Within PBEsol, Au2In5 (C2/m, #12) is found to have a mass density of 9.866 g/cm³, an average nearest-neighbour interatomic distance of 2.896 Å, a unit-cell parameter a of 6.184 Å, a lattice parameter b of 3.558 Å, a c of 14.94 Å and a lattice parameter β (conventional cell) of 97.59 °.
CsCaBi (P4/nmm) (at 3 GPa) was studied in HSE06, where its K_0 equals 29 GPa.
Within PBEsol, cristobalite-type GeO2 (P4_12_12, #92) (+1.2% shear strain between [100] and [001]) is found to have a hole effective mass (harmonic mean over directions) of 2.706 m₀, a strain energy of 0.288 meV per atom and a shear stress component of 0.522 GPa.
Within r²SCAN, YGe3O6H3 (R3m, #160) is found to have a calculated E_gap of 2.40 eV.
NbMn2S6 (C2/m, #12) was studied in r2SCAN+rVV10, where its lowest optical phonon frequency at Γ (imaginary shown as negative) equals 59.39 cm⁻¹.
Experiment gives USb (NaCl type, Fm-3m) an ordered moment of 2.8 μB (for U). USb (P6_3/mmc, #194) (started as wurtzite) was studied in HSE06, where its largest atomic spin magnetic moment equals 2.765 μB and its energy relative to the rock-salt phase equals 291.9 meV per atom.
BaPt2P (I4_1/amd, #141) was studied in HSE06, where its stiffness matrix element C33 equals 213.8 GPa, its stiffness matrix element C44 equals 14.78 GPa, its ν_H equals 0.386, its longitudinal sound velocity v_l (polycrystalline) equals 3.692 km/s, its transverse acoustic velocity v_T in polycrystalline form equals 1.588 km/s and its Θ_D (elastic) equals 179.9 K.
MnCo2Al5 (I4/mmm, #139) was studied in r²SCAN, where its mean density of states in a window of roughly ±0.2 eV centred on E_F equals 0.284 states/eV per atom, its spin polarization around the Fermi energy equals 17.26 % and its largest atomic spin magnetic moment equals 2.755 μB.
In the lab, ZrCr2 (Fd-3m) shows a bulk modulus of 162 GPa (C15). Within MACE-MPA-0 (machine-learned potential), C15 ZrCr2 is found to have a K_0 of 189 GPa.
Pd2CdAuZn (Cmcm) was studied in HSE06, where its cell volume per atom equals 16.1 Å3/atom.
NbAs (Pnma) (on the lattice of MoAs) was studied in r²SCAN (remark: doubtful: two programs disagree under PBEsol), where its extinction coefficient k at 589 nm equals 2.538.
When unstrained Bi2Se3 (Pnma) is measured, the volume is 28.11 Å³/atom (diffraction). Within r²SCAN, orthorhombic Bi2Se3 (Pnma, #62) (-1.5% uniaxial strain along [010]) is found to have a cell volume per atom of 29.6 Å3/atom.
In the lab, unstrained SrTaNO2 (I4/mcm) shows an optical gap of 2.1 eV (powder, diffuse reflectance onset). Within WC, SrTaNO2 (Pmc2_1, #26) (+2% uniaxial strain along [010]) is found to have a calculated direct gap E_g,dir of 1.390 eV.
Within PBEsol+DMFT, PtNiF2 (R-3m, #166) (+2.4% biaxial strain in the (0001) plane) is found to have a largest lasting magnetic moment of any d shell in the paramagnetic regime of 1.928 μB and a largest equal-time local magnetic moment of any d shell of 1.946 μB.
Experimentally, Cd2GeO4 (olivine, Pnma) has a density of 6.4 g/cm³ (direct density measurement). Within r²SCAN, Cd2GeO4 (I4/mmm) is found to have a mass density of 7.445 g/cm³, an average nearest-neighbour interatomic distance of 1.965 Å, a unit-cell parameter a of 3.714 Å and a Cd-site bond length averaged over the 9 nearest neighbours of 2.548 Å.
Pt2NiCu2Al5 (Cm, #8) was studied in MACE-MPA-0 (machine-learned potential), where its cell volume per atom equals 14.7 Å3/atom.
Within PBEsol, ZnSb2O6 (C2/m) (at 10 GPa) is found to have a m_e* of 0.22 m₀.
Within PBEsol+DMFT, FeCoPd (Pnma, #62) is found to have a largest lasting magnetic moment of any d shell in the paramagnetic regime of 2.410 μB and a largest equal-time local magnetic moment of any d shell of 2.700 μB.
Within PBEsol, LiF2H (R-3m, #166) is found to have a cell volume per atom of 8.5 Å3/atom.
MgCd3O4 (Pmmm, #47) was studied in HSE12s, where its calculated E_gap equals 1.56 eV.
Rb2K2MgP2 (R-3m, #166) (on the lattice of Rb2K2CdP2) was studied in r²SCAN, where its K_0 equals 17 GPa.
WPd8 (I4/mmm) was studied in WC, where its calculated E_gap equals 0.00 eV.
Within optB88-vdW, CuCoSe2 (P-4m2, #115) (remark: not the ground state) is found to have a mean density of states in a window of roughly ±0.2 eV centred on E_F of 1.089 states/eV per atom, a mean Fermi velocity ⟨v_F⟩ of 2.401 10⁵ m/s, a spin polarization around the Fermi energy of -32.50 % and a largest atomic spin magnetic moment of 1.648 μB.
Within PBEsol, TaRh (P2_1/m, #11) is found to have a heat of formation of -0.47 eV atom⁻¹.
Within r²SCAN, Mg2PtO4 (Cmmm, #65) is found to have a K_0 of 123 GPa.
RbBe4As3 (P4/mmm) was studied in PBEsol+D3(BJ), where its calculated E_gap equals 0.61 eV.
Within PBEsol, Zn2HgS2Te (Cm) is found to have a lowest optical phonon frequency at Γ (imaginary shown as negative) of 36.09 cm⁻¹.
Within LDA, Mo4SnS6Se4 (P3m1) (at 0.5 GPa) is found to have a mean density of states in a window of roughly ±0.4 eV centred on E_F of 0.511 states/eV per atom.
In the lab, Ti2O3 (R-3c) shows a volume of 10.53 Å³/atom (diffraction). corundum-type Ti2O3 (R-3c, #167) was studied in PBEsol, where its cell volume per atom equals 10.2 Å3/atom.
In the lab, unstrained Ni2In3 (P-3m1) shows a volume of 17.65 Å³/atom (diffraction). Ni2In3 (P-3m1, #164) (+1.5% uniaxial strain along [11-20]) was studied in SevenNet-0 (machine-learned potential), where its cell volume per atom equals 18.2 Å3/atom.
Within PBEsol, CaIn2S4 (I422, #97) is found to have a heat of formation of -0.96 eV atom⁻¹.
HfRh4In2Si (P4/mmm, #123) (+2% biaxial strain in the (001) plane, other dimensions held) was studied in r2SCAN-L, where its mean density of states in a window of roughly ±0.2 eV centred on E_F equals 0.544 states/eV per atom.